Computed values

| Compound | Space group | Case | Theory | Remark | Result | experiment |
|---|---|---|---|---|---|---|
| K2Te | Fm-3m | - | PBEsol | - | static ε_r 6.0 | - |
| Nb2Zr2CN | No. 99 | same cell size and shape as Nb2W2CN | PBEsol | - | ρ × λ parallel to the c axis 10.75 10⁻¹⁶ Ω m² | - |
| B2 ZrRu | No. 221 | - | PBE | - | N(E) within ~0.2 eV of E_F 0.307 states/eV per atom; mean Fermi velocity ⟨v_F⟩ 6.964 10⁵ m/s; direction-averaged ω_p 4.972 eV; directionally averaged resistivity–mean free path product 15.60 10⁻¹⁶ Ω m² | - |
| zinc-blende gallium(III) antimonide | - | - | r2SCAN+SOC | - | theoretical band gap E_g 0.16 eV | band gap 0.8 eV (80 K, optical absorption edge) |
| orthorhombic osmium diboride | - | ε_biax = +1.2% in the (010) plane | r²SCAN | - | N(E) within ~0.2 eV of E_F 0.194 states/eV per atom; direction-averaged ω_p 4.592 eV; directionally averaged resistivity–mean free path product 15.49 10⁻¹⁶ Ω m²; energy difference ΔE with respect to the unstrained lattice 5.616 meV per atom; direction-averaged in-plane stress σ_ip (positive for tension) 7.937 GPa | - |
| TiMoC | No. 119 | - | r²SCAN | - | ΔE_f -0.47 eV atom⁻¹ | - |
| SbB3N4 | No. 215 | - | PBE | - | theoretical band gap E_g 0.00 eV | - |
| NbW3 | No. 123 | - | PBEsol | - | softest optical mode frequency at q = 0 (negative if unstable) 150.8 cm⁻¹; ab-plane electron-phonon resistivity at room temperature 3.849 μΩ-cm; ρ_c (phonon-limited, 300 K) 3.862 μΩ-cm; electron-phonon coupling parameter 0.207; electronic mean free path ℓ at room temperature 25.25 nm | - |
| ε-FeSi | P213 | - | PBE | without LO-TO splitting | highest-frequency Γ mode without LO–TO splitting 465 cm⁻¹ | highest zone-centre phonon 436 cm⁻¹ (cubic B20, Raman scattering) |
| ZnSiN2 | R3m | -4.5% biaxial strain in the (0001) plane | r²SCAN | - | theoretical band gap E_g 1.12 eV | - |
| VZr2N3 | I4/mmm | - | PBEsol | not the ground state | ΔE_f -1.58 eV atom⁻¹ | - |
| CsCl-type MgAu | - | under uniaxial strain of -2.4% in the [001] direction, other dimensions fixed | PET-OMat-S (machine-learned potential) | - | energy difference ΔE with respect to the unstrained lattice 3.575 meV per atom; uniaxial stress (tension positive) -2.716 GPa | - |
| cubic boron nitride | - | under uniaxial strain of +3% in the [110] direction, other dimensions fixed | PBEsol | - | energy difference ΔE with respect to the unstrained lattice 14.40 meV per atom; uniaxial stress (tension positive) 25.57 GPa | - |
| lithium azide (LiN3) | No. 166 | - | HSE06@PBE | - | theoretical min. direct gap 5.477 eV | - |
| MoP | P-6m2 | -0.8% uniaxial strain along [0001] | PBEsol | - | electrical resistivity at 300 K 10.0 μΩ-cm | - |
| caesium hexachloroplumbate(IV) (Cs2PbCl6) | No. 225 | ε_biax = -2.4% in the (001) plane | PBEsol | without LO-TO splitting | highest-frequency Γ mode without LO–TO splitting 265 cm⁻¹ | - |
| CaNi2Si2 | I4/mmm | on the lattice of LaNi2Si2 | PBEsol | - | ρ × λ parallel to the c axis 10.85 10⁻¹⁶ Ω m² | - |
| Cd2HgSe3 | No. 119 | - | PBEsol | - | Hill-averaged shear modulus G_H 14.95 GPa; Hill-averaged Young's modulus 40.93 GPa; elastic constant C11 77.47 GPa; elastic constant C12 32.77 GPa; elastic constant C13 46.37 GPa; elastic constant C33 62.81 GPa | - |
| InAl2Sb2As | No. 119 | - | PET-OMat-S (machine-learned potential) | - | Hill-averaged shear modulus G_H 25.83 GPa; Hill-averaged Young's modulus 65.92 GPa; elastic constant C11 88.68 GPa; elastic constant C12 22.09 GPa; elastic constant C13 37.56 GPa; elastic constant C33 70.39 GPa | - |
| fcc aluminium | - | uniaxially strained by +0.5% along [110] | revPBE | - | V/N 16.4 Å3/atom | unstrained Al (Fm-3m): volume 16.41 Å³/atom (diffraction) |
| InGa2P2As | No. 156 | - | HSE06@PBE | - | theoretical min. direct gap 1.380 eV | - |
| MoRuN | No. 129 | - | r²SCAN | - | ΔE_f -0.10 eV atom⁻¹ | - |
| CsCl-type CaPd | Pm-3m | - | PET-MAD-S 1.6 (machine-learned potential) | - | isotropic aggregate V_P 4.089 km/s; polycrystalline shear wave velocity 2.051 km/s; elastic Debye temperature θ_D 246.6 K | - |
| NiAs-type nickel sulphide | - | uniaxially strained by -2.4% along [1-100] | PBEsol | doubtful | mean Fermi velocity ⟨v_F⟩ 3.395 10⁵ m/s | - |